Simulation summary

We ran AFQMC on the volume (with the RPA's size correction) on triclinic RaAlSi5O2N7 (P1) and found that its bulk modulus by AFQMC is 166.9 GPa, its volume by AFQMC is 12.30 Å³ per atom and its correction by AFQMC to the volume is 0.1 %.
We ran AFQMC on the volume (with the RPA's size correction and r2SCAN's curve) on hexagonal Y2O2(CN2) (yttrium oxycyanamide) (P63/mmc) and found that its bulk modulus by AFQMC is 128.9 GPa and its volume by AFQMC is 13.88 Å³ per atom.
We ran AFQMC on the volume (with the RPA's size correction) on tetragonal Al2SiS (I-42d) and found that its bulk modulus by AFQMC is 72.9 GPa, its volume by AFQMC is 21.65 Å³ per atom and its correction by AFQMC to the volume is 0.0 %.
When TlSe-type thallium indium disulfide is calculated with AFQMC on the volume (with the RPA's size correction), the bulk modulus by AFQMC is 35.4 GPa, the volume by AFQMC is 25.20 Å³ per atom and the correction by AFQMC to the volume is -3.6 %. Experimentally, TlInS2 (P63/mmc) has a volume of 23.43 Å³/atom (diffraction).
When monoclinic ordered In0.125Ga0.875N (Cm) is calculated with AFQMC on the volume (with the RPA's size correction), the bulk modulus by AFQMC is 181.3 GPa, the volume by AFQMC is 11.89 Å³ per atom and the correction by AFQMC to the volume is 0.3 %.
When cubic ordered Ge0.125Si0.875 (P-43m) is calculated with AFQMC on the volume (with the RPA's size correction), the bulk modulus by AFQMC is 97.2 GPa, the volume by AFQMC is 20.31 Å³ per atom and the correction by AFQMC to the volume is -0.6 %.
We ran AFQMC on the volume (with the RPA's size correction) on alpha-AgGaO2 (R-3m) and found that its bulk modulus by AFQMC is 153.7 GPa, its volume by AFQMC is 12.06 Å³ per atom and its correction by AFQMC to the volume is 1.9 %. Experiment gives it a bulk modulus of 169 GPa (3-layer polytype, powder, synchrotron XRD to 9.7 GPa). Experiment gives AgGaO2 (Pna21) a volume of 13.59 Å³/atom (293 K, diffraction).
When orthorhombic BeGeN2 (Pna21) is calculated with AFQMC on the volume (with the RPA's size correction), the bulk modulus by AFQMC is 202 GPa, the volume by AFQMC is 9.24 Å³ per atom and the correction by AFQMC to the volume is 0.5 %.
We ran AFQMC on the volume (with the RPA's size correction and r2SCAN's curve) on NbBO4 (I41/amd) and found that its bulk modulus by AFQMC is 279.3 GPa and its volume by AFQMC is 8.79 Å³ per atom. Experimentally, NbBO4 (I41/amd) has a volume of 8.81 Å³/atom (diffraction).
When delafossite silver indium oxide (R-3m) is calculated with AFQMC on the volume (with the RPA's size correction), the bulk modulus by AFQMC is 121.4 GPa, the volume by AFQMC is 14.73 Å³ per atom and the correction by AFQMC to the volume is 1.1 %. Experiment gives it a volume of 14.63 Å³/atom (diffraction).
We ran AFQMC on the volume (with the RPA's size correction) on cubic ZnBe3Te4 (P-43m) and found that its bulk modulus by AFQMC is 57.8 GPa, its volume by AFQMC is 23.87 Å³ per atom and its correction by AFQMC to the volume is -1.0 %.
When CsMgBr3 (P63/mmc) is calculated with AFQMC on the volume (with the RPA's size correction), the bulk modulus by AFQMC is 17.9 GPa, the volume by AFQMC is 31.41 Å³ per atom and the correction by AFQMC to the volume is -1.3 %.
We ran AFQMC on the volume (with the RPA's size correction) on tetragonal SrSnO3 (I4/mcm) and found that its bulk modulus by AFQMC is 165.4 GPa, its volume by AFQMC is 13.10 Å³ per atom and its correction by AFQMC to the volume is -1.1 %. In experiments on SrSnO3 (Pnma), the volume is 13.13 Å³/atom (diffraction).
When trigonal LiSrRhF6 (P312) is calculated with AFQMC on the volume (with the RPA's size correction), the bulk modulus by AFQMC is 62.1 GPa, the volume by AFQMC is 13.73 Å³ per atom and the correction by AFQMC to the volume is -0.7 %.
When monoclinic Ba2SrTeO6 (C2/m) is calculated with AFQMC on the volume (with the RPA's size correction), the bulk modulus by AFQMC is 108.7 GPa, the volume by AFQMC is 15.75 Å³ per atom and the correction by AFQMC to the volume is -1.0 %.
When scheelite-type calcium selenate is calculated with AFQMC on the volume (with the RPA's size correction), the bulk modulus by AFQMC is 89.5 GPa, the volume by AFQMC is 12.21 Å³ per atom and the correction by AFQMC to the volume is 0.1 %.